BEEF-vdW predicts that CsLaP4O12 in No. 4 has a lattice constant a of 7.335 Å, a lattice constant b of 9.441 Å, a lattice constant c of 8.971 Å and a cell angle β of 99.68 degrees. Experimentally, Pd2HfIn (Fm-3m) has a = 6.53 Å (polycrystal, powder XRD). revPBE+D3 gives Pd2HfIn in Fm-3m a lattice constant a of 6.496 Å. In the lab, SnNb2O6 (C2/c) shows a = 17.12 Å (film, 20 nm, X-ray diffraction, on the paper's own axes). DFT (PBE) predicts that foordite SnNb2O6 has a lattice constant a of 17.352 Å, a lattice constant b of 4.923 Å and a lattice constant c of 5.672 Å. In experiments on RbSb (P212121), a = 7.315, b = 7.197, c = 12.815 Å (on the paper's own axes). DFT (PBEsol) gives RbSb in P212121 a lattice constant a of 7.199 Å, a lattice constant b of 7.298 Å and a lattice constant c of 12.740 Å. Experiment gives RbCl (Fm-3m) a = 6.592 Å (NaCl type, powder, 299 K, X-ray diffraction). vdW-DF2 gives rock-salt RbCl in No. 225 a lattice constant a of 6.675 Å. Experiment gives Zn2GeO4 (R-3) a = 14.22, c = 9.48 Å. r2SCAN meta-GGA predicts that willemite-type Zn2GeO4 has a lattice constant a of 14.249 Å and a lattice constant c of 9.516 Å. Measurements on AlTi4N3 (P63/mmc) find a = 2.99, c = 23.37 Å. DFT-LDA gives AlTi4N3 MAX phase a lattice constant a of 2.939 Å and a lattice constant c of 23.063 Å. When HgSe (F-43m) is measured, a = 6.084 Å (cubic). revPBE predicts that zinc-blende HgSe in No. 216 has a lattice constant a of 6.328 Å. Measurements on FeNi3 (Pm-3m) find a = 3.55 Å (cP4). AM05 gives L12 FeNi3 in No. 221 a lattice constant a of 3.486 Å. In the lab, Bi4Ge3O12 (I-43d) shows a = 10.52 Å. revTPSS predicts that BGO (Bi4Ge3O12) has a lattice constant a of 10.557 Å. When Ni3Sn4 (C2/m) is measured, a = 12.214, b = 4.06, c = 5.219 Å (diffraction, on the paper's own axes). rVV10 predicts that Ni3Sn4 in C2/m has a lattice constant a of 12.409 Å, a lattice constant b of 4.138 Å, a lattice constant c of 5.314 Å and a cell angle β of 105.07 degrees. In experiments on ZrO2 (Fm-3m), a = 5.07 Å (fluorite). MS2 predicts that c-ZrO2 has a lattice constant a of 5.084 Å.